Ni2GeO4 [Fd-3m], temperature: 300, grain: 50, mass of: O, mass: 4.0
functional: Boltzmann equation in r2SCAN+U, with O's mass set to 4
remark: without scattering by spins
lattice thermal conductivity along the b axis at 300 K (BTE, r2SCAN+U) with the atomic mass of one element modified: 65.96 W m-1 K-1
κ<sub>L</sub> along c at 300 K (r2SCAN+U BTE, modified mass for one element): 65.96 W m-1 K-1
directionally averaged κ<sub>L</sub> (300 K, 50 nm grains, r²SCAN+U phonon BTE, one element's mass modified): 17.25 W m-1 K-1

ordered Sc<sub>0.5</sub>In<sub>0.5</sub>N [P-4m2]
functional: DFT-r2SCAN
atomic volume: 15.0 Å³/atom

Pr<sub>2</sub>Rh<sub>2</sub>Ge [C2/c]
functional: DFT-r2SCAN
volumetric mass density: 8.68 g/cm³
energy above the lowest-energy combination of other phases: 27 meV per atom
density of states at the Fermi level: 0.73 per eV per atom

LiPF<sub>6</sub> [R-3]
functional: r2SCAN+rVV10
formation enthalpy: -3.00 eV per atom
measured: formation enthalpy = -2296 kJ/mol (298.15 K)

BaCo(PO<sub>4</sub>)F [P2<sub>1</sub>2<sub>1</sub>2<sub>1</sub>]
functional: r2SCAN+U+rVV10
atomic volume: 13.0 Å³/atom
measured: volume = 13.10 Å³/atom (120 K, diffraction)

Y12Ni6In [Im-3], (111) surface
functional: DFT-r2SCAN
electron work function: 3.33 eV

orthorhombic CaGeO<sub>3</sub> perovskite
functional: DFT-r2SCAN
magnetization M: 0.00 μB per atom

AgGaTeSe(010) surface [Cc]
functional: DFT-r2SCAN
γ<sub>surf</sub>: 0.29 J/m²

NaSb(10-1) surface [P2<sub>1</sub>/c]
functional: DFT-r2SCAN
γ<sub>surf</sub>: 0.25 J/m²

Ga<sub>4</sub>SnSb<sub>2</sub>Te [I-42m]
functional: DFT-r2SCAN
atomic volume: 29.4 Å³/atom

ordered Mg<sub>0.8</sub>Zn<sub>0.2</sub>Se(210) surface [I-4]
functional: r2SCAN+rVV10
γ<sub>surf</sub>: 0.62 J/m²

Cu<sub>2</sub>ZrSe<sub>2</sub>S [C2/m]
functional: DFT-r2SCAN
max. principal κ<sub>L</sub> (300 K, BTE, r2SCAN): 2.12 W m-1 K-1

NiInF<sub>6</sub> [P-1]
functional: DFT-r2SCAN
largest site-resolved magnetic moment: 0.87 Bohr magnetons
μ_0M_s: 0.12 T
energy advantage of parallel spin alignment over the best alternative arrangement: 68 meV per magnetic atom

La<sub>6</sub>Pd<sub>13</sub>Zn<sub>4</sub> [Im-3m]
functional: anisotropic Eliashberg theory in r2SCAN
anisotropic Eliashberg T<sub>c</sub> (r2SCAN, with any spin-orbit correction): 0.0 K

BiGaTeO<sub>6</sub> [P-31c]
functional: DFT-r2SCAN
volumetric mass density: 7.21 g/cm³
energy above the lowest-energy combination of other phases: -19 meV per atom
atomisation energy per atom: 4.20 eV per atom

Ca<sub>2</sub>Sb<sub>2</sub>O<sub>7</sub> [Fd-3m]
functional: DFT-HSE06
calculated band gap E<sub>g</sub>: 1.44 eV
measured: Ca2Sb2O7 (Imma): optical gap = 4.5 eV (from a Tauc plot, at an unstated temperature, by diffuse reflectance, on a powder)

D03 Ta<sub>3</sub>W(111) surface
functional: DFT-r2SCAN
electron work function: 3.90 eV

K<sub>2</sub>Ce<sub>2</sub>S<sub>5</sub> [Cmce]
functional: DFT-HSE06
calculated E<sub>g</sub> (direct): 1.46 eV

BaTbCuO<sub>2</sub>(BO<sub>3</sub>) [P4bm], temperature: 300, mass of: Ba, mass: 40.0
functional: Boltzmann equation in r2SCAN+U, with Ba's mass set to 40
remark: without scattering by spins
lattice thermal conductivity along the b axis at 300 K (BTE, r2SCAN+U) with the atomic mass of one element modified: 4.40 W m-1 K-1
κ<sub>L</sub> along c at 300 K (r2SCAN+U BTE, modified mass for one element): 1.81 W m-1 K-1

ThB<sub>4</sub>O<sub>8</sub> [C2/c]
functional: DFT-HSE06
calculated E<sub>g</sub> (direct): 7.04 eV
volumetric mass density: 5.97 g/cm³
energy above the lowest-energy combination of other phases: -5 meV per atom

NaAlSe2 [I4/mcm], start: r²SCAN
functional: GW (G0W0@r2SCAN)
calculated band gap E<sub>g</sub>: 4.00 eV

Mg<sub>3</sub>Pd(10-12) surface [P6<sub>3</sub>/mmc]
functional: DFT-r2SCAN
electron work function: 3.61 eV

Cd<sub>3</sub>BeSe<sub>4</sub> [P-43m]
functional: DFT-HSE06
BTE-calculated κ<sub>latt</sub> in the direction of easiest heat flow at 300 K (DFT-HSE06): 6.10 W m-1 K-1
increase in lattice thermal conductivity on isotopic purification at 300 K (HSE06): 3.78 %

Na<sub>2</sub>Cu<sub>5</sub>Si<sub>4</sub>O<sub>14</sub> [P-1]
functional: Meep, on r2SCAN+U with the gap of HSE06
wire grid polarizer contrast ratio at 193 nm: 6.4 dB
TM transmittance of the wire-grid polarizer at 193 nm: 61 %